Calculated properties

With AFQMC on the volume (against r2SCAN), we obtain for LiAsO<sub>3</sub> (R3c) an auxiliary-field quantum Monte Carlo correction to the volume of -1.5 %. As measured, CaCrO3 (Pnma) has an ordered moment of 1.2 μB (perovskite, for Cr, quoted experimental value). Calculations on CaCrO3 (Pnma) with HSE06 yield a highest magnetic moment on any atom of 1.62 Bohr magnetons, a magnetisation μ<sub>0M</sub> of 0.00 T and an energy change from FM to the most stable non-FM ordering of -27 meV per magnetic atom. Calculations on the (001) surface of LaNb4O6 (P4/mmm) with r2SCAN yield a γ<sub>surf</sub> of 1.17 J m⁻². Calculations on ScRhTe (F-43m) with r2SCAN+rVV10 yield a cell volume per atom of 20.4 Å³ per atom. Calculations on AgGaGeS<sub>4</sub> (P1) with HSE06 with spin-orbit coupling yield an offset of the lowest direct bandgap above the fundamental bandgap (HSE06 hybrid functional with spin–orbit interaction) of 0.00 eV and an E<sub>g</sub>(HSE06) − E<sub>g</sub>(HSE06+SOC) of 0.01 eV. Calculations on Ba<sub>8</sub>P<sub>5</sub>H (I-4) with r2SCAN+rVV10 yield a density of 4.58 g/cm^3, an energy relative to competing phases of 7 meV per atom and a cohesive energy E<sub>c</sub> of 3.91 eV per atom. With HSE06, we obtain for Pb<sub>4</sub>Bi<sub>2</sub>Te<sub>7</sub> (R-3m) a computed direct band gap of 1.06 eV. Calculations on BaCaMgAs<sub>2</sub> (Cmc2<sub>1</sub>) with r2SCAN+rVV10 yield a net magnetic moment μ of 0.00 μB per atom. With r2SCAN+rVV10, we obtain for MgAl<sub>2</sub>Te<sub>2</sub>S<sub>2</sub> (R-3m) a modulus of rigidity (G) of 19 GPa and a modulus of elasticity in tension of 48 GPa. With r2SCAN, we obtain for the (001) surface of LaCu2GaGe (P4/nmm) a γ<sub>surf</sub> of 1.38 J m⁻². When LiCaPO4 (P31c) is measured, the volume is 11.63 Å³/atom (diffraction). Calculations on LiCaPO<sub>4</sub> (Cmcm) with r2SCAN yield a cell volume per atom of 11.7 Å³ per atom. With r2SCAN+U, we obtain for Zn<sub>4</sub>CoO<sub>5</sub> (P3m1) a K<sub>0</sub> of 149 GPa.